Simulation summary

* SrPtO3 [Cmcm, #63]: LDA lowest ω_opt(Γ) (< 0 if imaginary) 108.6 cm⁻¹
* V3Ta5 [P4/mmm, #123]: PBEsol C33 285.0 GPa, C44 46.47 GPa, Poisson's ratio (Voigt–Reuss–Hill average) 0.384, longitudinal wave speed c_L in a polycrystal 4.417 km s⁻¹, shear sound speed (polycrystalline) 1.919 km s⁻¹, Debye temperature Θ_D from the average sound velocity 256.5 K
* KRbLi2ZrTe4 [P2, #3]: PBEsol (remark: without LO-TO splitting) top zone-centre optical mode 372 cm⁻¹
* Ru2AgCu3 [Amm2, #38]: r²SCAN+rVV10 volume per atom 13.2 A^3/atom
* sinoite (disilicon dinitride oxide), -4.5% biaxial strain in the (010) plane: PET-OMAD-S (machine-learned potential) strain energy per atom 44.97 meV atom⁻¹, average in-plane stress (tensile positive) -13.52 GPa
* LaY2InN [P4/mmm, #123]: LDA density of states N(E) averaged over approximately E_F ± 0.4 eV 0.436 states/eV per atom
* AlPSSe3 [P1, #1]: OFR2 hole effective mass m_h* harmonically averaged over directions 0.800 m_e
* SnGe [P-6m2, #187], -2% uniaxial strain along [0001]: optPBE-vdW density of states N(E) averaged over approximately E_F ± 0.2 eV 0.059 states/eV per atom, strain energy per atom 3.983 meV atom⁻¹, uniaxial stress σ (positive in tension) -2.070 GPa
* BaSr4N2S2 [C2/m, #12]: PBEsol0 volume per atom 25.2 A^3/atom
* InHgBi2P2 [Pm, #6]: PBEsol density of states N(E) averaged over approximately E_F ± 0.2 eV 0.389 states/eV per atom, Voigt–Reuss–Hill shear modulus 15.44 GPa, Hill Young's modulus E_H 42.10 GPa, Poisson's ratio (Voigt–Reuss–Hill average) 0.363, longitudinal wave speed c_L in a polycrystal 2.837 km s⁻¹, shear sound speed (polycrystalline) 1.315 km s⁻¹
* NiAg2Cu3 [P2/m]: SevenNet-l3i5 (machine-learned potential) lowest ω_opt(Γ) (< 0 if imaginary) 60.84 cm⁻¹
* CuGa3Sb2Te2 [P-4m2, #115]: WC (remark: doubtful: it includes the strain energy of another functional's geometry) enthalpy of formation -0.13 eV/atom
* AlTaO4 [Cmmm]: HSE06 calculated min. direct gap 3.557 eV
* WTiMo2S8 [P-6m2, #187]: vdW-DF2 calculated E_g 0.00 eV
* KNa2InCl6 [R-3, #148]: r2SCAN (remark: without LO-TO splitting) top zone-centre optical mode 277 cm⁻¹
* CsAg3Se2 [P-3m1, #164]: r2SCAN enthalpy of formation -0.53 eV/atom
* HfCuCd [P4/nmm]: r2SCAN density of states N(E) averaged over approximately E_F ± 0.2 eV 0.730 states/eV per atom, direction-averaged ω_p 3.873 eV, ab-plane unscreened plasma frequency 4.170 eV, free-carrier plasma energy in the c direction 3.198 eV, product of resistivity and electron mean free path, averaged over directions 13.09 10⁻¹⁶ Ω m², in-plane ρλ product 11.19 10⁻¹⁶ Ω m²
* SnSi3 [P-3m1], at 3 GPa: PBEsol lowest ω_opt(Γ) (< 0 if imaginary) 45.52 cm⁻¹, κ_l,avg (300 K) 33.38 W m⁻¹ K⁻¹, in-plane (⊥ c) lattice thermal conductivity at 300 K 39.20 W m⁻¹ K⁻¹, c-axis lattice thermal conductivity at 300 K 21.73 W m⁻¹ K⁻¹, direction-averaged lattice contribution to the thermal conductivity at 300 K with every element isotopically pure 36.22 W m⁻¹ K⁻¹
* La2AlSi2 [Immm, #71]: PBEsol Debye temperature Θ_D from the average sound velocity 353.7 K
* K4H2ClBr [P2/m, #10], at 8 GPa: HSE06 calculated min. direct gap 5.510 eV
* lanthanum nickel carbide [Amm2, #38]: SG4 volume per atom 13.4 A^3/atom
* Rb6OTe2 [P-3m1, #164]: PBEsol Voigt–Reuss–Hill shear modulus 9.36 GPa, Hill Young's modulus E_H 23.44 GPa, C11 30.02 GPa, C12 7.72 GPa, C13 10.15 GPa, C33 26.06 GPa
* LuBrI2 [P21/m, #11]: HSE06+D3(BJ) lowest ω_opt(Γ) (< 0 if imaginary) 38.88 cm⁻¹
* Cu3Au-type HfPt3, -1.5% biaxial strain in the (001) plane: r²SCAN+D3(BJ)-ATM+SOC volume per atom 15.7 A^3/atom; vs experiment: unstrained HfPt3 (P63/mmc): volume = 15.83 Å³/atom (diffraction)